First-principles data

1. orpiment (As2S3) [P2_1/c]: optB88-vdW calculated band gap 1.83 eV; vs experimental value: band gap = 2.7 eV (monoclinic alpha (orpiment), optical absorption)
2. Cs2RbCdF6 [C2/m]: HSE06 calculated band gap 0.00 eV
3. CsTlSnF6 [P312]: HSE06 calculated band gap 6.05 eV
4. Cd6Se2TeS3 [P1]: DD-r2SCANH calculated band gap 1.87 eV
5. MgHfN2 [I4_1/amd], +1.2% strain applied along the [100] axis: HSE06 calculated band gap 1.77 eV
6. LuSc3Zn2In2 [I4mm]: HSE12s calculated band gap 0.00 eV
7. As3BN4 [P-43m]: PBEsol calculated band gap 0.00 eV
8. Zr2CO [P4/mmm]: LDA calculated band gap 0.00 eV
9. Ca2AsP7 [P1]: TM calculated band gap 0.39 eV
10. KSe [P6_3/mmc], with the lattice vectors of KTe: HSE06 calculated band gap 1.85 eV
11. AlSb [P4_2/mnm]: LDA calculated band gap 0.71 eV; vs experimental value: AlSb (zincblende, F-43m): band gap = 1.58 eV (300 K)
12. Rb2BeO2 [I4/mmm]: HSE06 calculated band gap 4.10 eV